Formula, Space group, Case, experimental value, Method, Remark, Result
Mn6ZnGaN2, "Fm-3m, cubic", -, -, DFT (PBEsol), -, magnetization M 0.71 μ_B/atom
CdZn5S3Te3, "P3m1, trigonal", "P atom occupying a Te lattice site (next to 1 Cd and 3 Zn), 1 in every 9 substituted", -, MACE-MPA-0 (machine-learned potential), -, ΔE_sub 0.31 eV
Si6CGe5, "Cm, monoclinic", -, -, DFT (PBE), -, electronic DOS in a window of about ±0.4 eV centered on the Fermi energy 0.084 states/eV per atom
ZrTiSi2, "Pmn21, orthorhombic", -, -, DFT-LDA, doubtful: it includes the strain energy of another functional's geometry, formation energy -0.91 eV per atom
GaAl3O6, R3, "Pb substituting for Ga, 1 in 4", "GaAl3O6 (alloy, R-3c): band gap = 7.88 eV (film, XPS energy-loss onset)", DFT (PBEsol), -, calculated largest energy gap near the Fermi level 2.082 eV; calculated highest occupied to lowest unoccupied eigenvalue gap 0.016 eV
Y2Ni2Ge, -, "film with its surfaces parallel to the (100) planes, slab thickness of about 8 Å, indexed in the ordered cell, Ni atoms nearest the surface replaced with Cu", -, DFT-LDA, -, WF 3.94 eV
SbSI, Pnma, -, volume = 29.73 Å³/atom (diffraction), PET-MAD-S 1.6+D3(BJ) (machine-learned potential), -, atomic volume 30.0 A^3/atom
Pt2GeSi, "Pmn21, orthorhombic", "(100) surface plane, 7.3 Å thin film", -, RPBE, -, calculated band gap E_g 0.00 eV
Mg2GeSiN4, "P21, monoclinic", "neutral Mg vacancy (site 1 of 2), 32-atom simulation cell, with respect to the elemental phases", -, PBE+D3(BJ), doubtful: it includes the strain energy of another functional's geometry, E_form 6.80 eV
SiGeO4, "I41md, tetragonal", -, -, SevenNet-0 (machine-learned potential), -, atomic volume 8.9 A^3/atom
NiAs-type TiS, -, -, "a = 3.305, c = 6.36 Å, density = 4.57 g/cm³ (x-ray)", DFT (PBE), -, lattice parameter a 3.257 angstrom; c-axis lattice parameter 6.468 angstrom; mass per unit volume 4.466 g/cm3; average nearest-neighbor distance ⟨d_NN⟩ 2.480 angstrom; minimum interatomic distance 2.480 angstrom
NaTh3, "Pm-3m, cubic", "(111) surface plane, 5.7 Å thin film", -, PET-OMat-S (machine-learned potential), -, γ_surf 0.74 J m⁻²
FeSc2S4, Fd-3m, -, -, MS2, -, maximum atom-resolved spin moment 3.411 μ_B
TiNbRu2, "Fm-3m, cubic", "(110) surface plane, 6.6 Å thin film", -, DFT (PBEsol), doubtful, electronic DOS in a window of about ±0.2 eV centered on the Fermi energy 0.684 states/eV per atom
Ga3AlPAs3, Amm2, "neutral Al vacancy, 32-atom cell, from the pure elements", -, PW91, doubtful: it includes the strain energy of another functional's geometry, E_form 3.56 eV
InBAs2, P3m1, "(11-20) surface, 7.5 Å film", -, DFT (PBEsol), -, E_vac − E_CBM 4.30 eV
SnO2, "P3221, trigonal", -, "SnO2 (P42/mnm): band gap = 3.6 eV (300 K, optical)", r²SCAN+D3(BJ), -, calculated band gap E_g 2.31 eV
antifluorite K2PtCl6, Fm-3m, "(111) surface, 5.8 Å film", -, DFT-LDA, -, E_vac − E_CBM 4.74 eV
Cd3ZnS2Te2, Cmm2, "Cu substituting for Zn, 1 in 4", -, r2SCAN meta-GGA, -, lattice parameter a 8.543 angstrom; lattice constant b 8.662 angstrom; c-axis lattice parameter 6.082 angstrom; average nearest-neighbor distance at the 4-coordinate dopant site 2.460 angstrom; relative change in volume per atom -0.807 %
MoW3Ge4Si4, "I4mm, tetragonal", -, -, DFT (PBE), doubtful: it includes the strain energy of another functional's geometry, mixing energy relative to WGeSi and MoGeSi in the I4mm structure -0.906 meV atom⁻¹
rutile GeO2, P42/mnm, -, band gap = 4.68 eV (rutile), HSE06@PBE, -, calculated band gap E_g 2.96 eV
BaSeS3, P21/m, "(001) surface, 20.4 Å film", -, RPBE, doubtful: it includes the strain energy of another functional's geometry, γ_surf 0.00 J m⁻²
Ta2NbWAl12, Pmmm, "neutral Al vacancy (site 2 of 6), 32-atom cell", -, DFT (PBE), -, electronic DOS in a window of about ±0.4 eV centered on the Fermi energy 0.244 states/eV per atom
InSe, "R3m, rhombohedral", "two-dimensional crystal, 3-layer slab", "InSe (R3m): band gap = 1.62 eV (nanostructure, 4 layers, 300 K, Photoluminescence)", rev-vdW-DF2, -, calculated band gap E_g 0.74 eV